{"compound": "CsAuTe", "space_group": "Pmma", "system": "-3.6% biaxial strain in the (001) plane", "method": "GGA-PBEsol", "cell length b [Å]": 5.194, "c-axis lattice parameter [Å]": 7.509, "calculated density [g/cm^3]": 6.821, "mean nearest-neighbour distance [Å]": 2.984, "ε_zz (z normal to the (001) plane) [%]": 3.635, "expt.": "CsAuTe (Pmma): a = 6.211, b = 5.327, c = 7.172 Å (diffraction, on the paper's own axes)"}
{"compound": "Si2GeO6", "space_group": "C222", "method": "GGA-PBEsol", "cell length b [Å]": 9.031, "c-axis lattice parameter [Å]": 5.657, "calculated density [g/cm^3]": 2.847}
{"compound": "FePI", "space_group": "Pmn21", "system": "+2% uniaxial deformation along [010]", "method": "GGA-PBEsol", "remark": "doubtful", "cell length b [Å]": 5.207, "shortest I nearest-neighbour distance [Å]": 2.583, "distance from I to its farthest first-shell neighbor [Å]": 2.892}
{"compound": "VCSi", "space_group": "Fdd2", "system": "under 1.5 GPa", "method": "GGA-PBE", "remark": "doubtful", "cell length b [Å]": 6.926}
{"compound": "Hg4PbSiP4", "space_group": "Amm2", "system": "under 1 GPa", "method": "GGA-PBEsol", "cell length b [Å]": 3.198, "calculated density [g/cm^3]": 8.555, "mean nearest-neighbour distance [Å]": 2.466, "shortest P nearest-neighbour distance [Å]": 2.160, "distance from P to its farthest first-shell neighbor [Å]": 2.160, "relative change in volume ΔV/V_0 [%]": -2.737}
{"compound": "InPS2Te2", "space_group": "C2", "system": "-2% biaxial strain in the (001) plane", "method": "PBE+D3(BJ)", "remark": "doubtful", "cell length b [Å]": 9.333}
{"compound": "Li2Ga", "space_group": "Cmcm", "system": "(010) plane strained biaxially by +1%", "method": "r²SCAN", "remark": "doubtful", "cell length b [Å]": 9.277, "mean nearest-neighbour distance [Å]": 2.635, "shortest Li nearest-neighbour distance [Å]": 2.647, "ε_zz (z normal to the (010) plane) [%]": -0.644, "expt.": "Li2Ga (Cmcm): a = 4.562, b = 9.542, c = 4.364 Å (diffraction, on the paper's own axes)"}
{"compound": "TlGaTi2S6", "space_group": "Pmm2", "system": "(001) plane strained biaxially by -1.6%", "method": "GGA-PBEsol", "remark": "doubtful", "cell length b [Å]": 9.266, "c-axis lattice parameter [Å]": 5.386, "calculated density [g/cm^3]": 3.974, "mean nearest-neighbour distance [Å]": 2.319, "shortest Ti nearest-neighbour distance [Å]": 2.119, "distance from Ti to its farthest first-shell neighbor [Å]": 2.571}